First-principles data

compound; space group; case; functional; result; experiment
rhombohedral BaTiO3; No. 160; under biaxial strain of +2.4% in the (0001) plane; DFT (PBE); "a-axis lattice constant 5.863 angstrom; c-axis lattice parameter 7.026 angstrom; crystal density 5.555 g/cm^3; mean NN distance 2.054 angstrom; minimum distance from Ba to its nearest neighbors 2.794 angstrom; longest Ba–X distance (X = first-shell neighbor) 2.991 angstrom"; "unstrained BaTiO3 (R3m): a = 5.654, c = 6.954 Å (diffraction); unstrained BaTiO3 (tetragonal, P4mm): density = 6.02 g/cm³ (calculated from crystal structure)"
β-Sn3N4; No. 176; uniaxial strain ε = +1.5% along [0001]; DFT (PBE); "a-axis lattice constant 8.902 angstrom; c-axis lattice parameter 3.524 angstrom; crystal density 5.659 g/cm^3; mean NN distance 2.056 angstrom; minimum distance from Sn to its nearest neighbors 2.047 angstrom; longest Sn–X distance (X = first-shell neighbor) 2.078 angstrom"; unstrained Sn3N4 (γ, spinel, Fd-3m): density = 7.42 g/cm³
cubic PtNiSi; No. 216; -; DFT (PBEsol); "a-axis lattice constant 5.478 angstrom; crystal density 11.39 g/cm^3; mean NN distance 2.372 angstrom; minimum distance from Si to its nearest neighbors 2.372 angstrom; longest Si–X distance (X = first-shell neighbor) 2.372 angstrom"; -
CoNiAl2; P4/mmm; -; DFT (PBE); "a-axis lattice constant 2.893 angstrom; c-axis lattice parameter 5.689 angstrom; crystal density 5.984 g/cm^3; mean NN distance 2.484 angstrom"; -
orthorhombic ordered Sn0.5Ge0.5Se0.75Te0.25; No. 47; -; DFT (PBE); "a-axis lattice constant 4.235 angstrom; lattice constant b 5.951 angstrom; c-axis lattice parameter 8.468 angstrom; crystal density 5.814 g/cm^3; mean NN distance 2.955 angstrom"; -
orthorhombic Ba3Al2Si2; No. 71; under biaxial strain of -1.5% in the (100) plane; DFT (r2SCAN); "a-axis lattice constant 4.332 angstrom; lattice constant b 5.063 angstrom; c-axis lattice parameter 19.66 angstrom; crystal density 4.022 g/cm^3; mean NN distance 2.955 angstrom; minimum distance from Ba to its nearest neighbors 3.467 angstrom"; Ba3Al2Si2 (Immm): a = 4.204, b = 5.081, c = 19.57 Å (diffraction, on the paper's own axes)
orthorhombic RbV3F10; No. 51; -; PBE+U; "a-axis lattice constant 7.852 angstrom; lattice constant b 7.414 angstrom; c-axis lattice parameter 6.601 angstrom"; -
rhombohedral BaFe2TiO6; No. 146; -; DFT (PBEsol); "a-axis lattice constant 5.310 angstrom; c-axis lattice parameter 14.23 angstrom; crystal density 5.632 g/cm^3; mean NN distance 2.003 angstrom"; -
rhombohedral Cd4MnS5; No. 160; under biaxial strain of -3% in the (0001) plane; DFT (LDA); "a-axis lattice constant 3.917 angstrom; c-axis lattice parameter 50.70 angstrom; crystal density 4.918 g/cm^3; mean NN distance 2.427 angstrom; minimum distance from S to its nearest neighbors 2.312 angstrom; longest S–X distance (X = first-shell neighbor) 2.482 angstrom"; -
orthorhombic Zr2VRu3Si3; No. 38; -; DFT (PBEsol); "a-axis lattice constant 3.634 angstrom; lattice constant b 11.11 angstrom; c-axis lattice parameter 6.621 angstrom; crystal density 7.714 g/cm^3; mean NN distance 2.507 angstrom; minimum distance from V to its nearest neighbors 2.557 angstrom"; -
CdCl2; R-3m; -; PBE+D3(BJ); "a-axis lattice constant 3.858 angstrom; c-axis lattice parameter 17.46 angstrom; crystal density 4.057 g/cm^3; mean NN distance 2.655 angstrom; min. NN distance for Cd 2.655 angstrom"; a = 3.86, c = 17.5 Å (C19), density = 4.07 g/cm³ (hexagonal)
Cs4CrO4; C2/c; -; PBE+U; "a-axis lattice constant 7.327 angstrom; lattice constant b 13.29 angstrom; c-axis lattice parameter 9.863 angstrom; angle between the a and c axes of the conventional cell 106.0 degrees"; -
orthorhombic Co3NiSi8; No. 65; uniaxial strain ε = +1% along [100]; DFT (PBE); "a-axis lattice constant 7.678 angstrom; lattice constant b 10.68 angstrom; c-axis lattice parameter 3.788 angstrom; crystal density 4.921 g/cm^3; mean NN distance 2.318 angstrom; minimum distance from Co to its nearest neighbors 2.315 angstrom"; -
cubic SrZrO3; No. 221; -; DFT (PBEsol); "a-axis lattice constant 4.130 angstrom; crystal density 5.346 g/cm^3; mean NN distance 2.236 angstrom"; a = 4.154 Å (cubic perovskite), density = 5.48 g/cm³ (cubic, theoretical (X-ray) density)
orthorhombic RbFe2F7; No. 65; -; PBE+U; "a-axis lattice constant 6.347 angstrom; lattice constant b 10.86 angstrom; c-axis lattice parameter 3.958 angstrom"; -
rhombohedral ordered CdS0.5Se0.5; No. 166; under biaxial strain of +1.6% in the (0001) plane; DFT (PBE); "a-axis lattice constant 4.038 angstrom; c-axis lattice parameter 19.23 angstrom; crystal density 6.160 g/cm^3; mean NN distance 2.812 angstrom; minimum distance from Se to its nearest neighbors 2.864 angstrom; longest Se–X distance (X = first-shell neighbor) 2.864 angstrom"; -